Simulation summary

In2CuAg in I4/mmm, no. 139 by r2SCAN-L -> enthalpy of formation 0.12 eV/atom
ordered TiPtS1.5Se2.5 in Pm, no. 6, +2.25% axial strain in the [001] direction by r2SCAN+D3(BJ) -> lowest optical phonon frequency at Γ (imaginary shown as negative) -66.16 1/cm
ordered AgI0.25Cl0.75 in Pm-3m, no. 221 by GFN1-xTB (tight binding) (remark: doubtful: the cell and its end members may not have kept one structure) -> mixing enthalpy with respect to Fm-3m AgCl and Fm-3m AgI -8.587 meV/atom
Ni2NbPO7 in Cm by PBEsol+DMFT (remark: not the ground state) -> max. long-lived d moment (PM state) 1.897 μB, maximum short-time (τ = 0) d-shell moment 1.927 μB
InSCl in P21/m by r2SCAN+D3(BJ) -> V/N 26.1 Å³ per atom
In2CuAuO4 in P-6m2, no. 187, at 4 GPa by vdW-DF3-opt2 -> V/N 13.9 Å³ per atom
Sr2PdAgN in P4/mmm by HSE06 -> DOS within ~0.2 eV of EF 0.375 states/eV per atom, G_VRH 30.12 GPa, VRH-averaged elastic modulus E 77.30 GPa, elastic tensor component C11 100.5 GPa, elastic tensor component C12 19.38 GPa, elastic tensor component C13 41.09 GPa
scheelite WCaO4, at 6 GPa by PBEsol (remark: without LO-TO splitting) -> highest phonon wavenumber at q = 0 (without LO–TO splitting) 919 1/cm [measured: WCaO4 (I41/a) at ambient pressure: highest zone-centre phonon = 911 cm⁻¹ (room-temperature Raman scattering)]
Ca2BiBr in R-3m, -1% uniaxial strain along [0001] by LDA -> V/N 30.4 Å³ per atom
HgSe in Pmmn, no. 59 by PBEsol (remark: without LO-TO splitting) -> highest phonon wavenumber at q = 0 (without LO–TO splitting) 183 1/cm [measured: HgSe (F-43m): highest zone-centre phonon = 133 cm⁻¹ (90 K, Raman scattering)]
CrB-type YGe in Cmcm, +2.4% shear strain between [010] and [100] by SevenNet-0 (machine-learned potential) -> energy difference ΔE with respect to the unstrained lattice 1.071 meV/atom, τ 0.631 GPa
ZrS2 in C2/m, no. 12 by RS-DDH -> computed bandgap 1.63 eV [measured: ZrS2 (1T octahedral layered, P-3m1): band gap = 1.68 eV]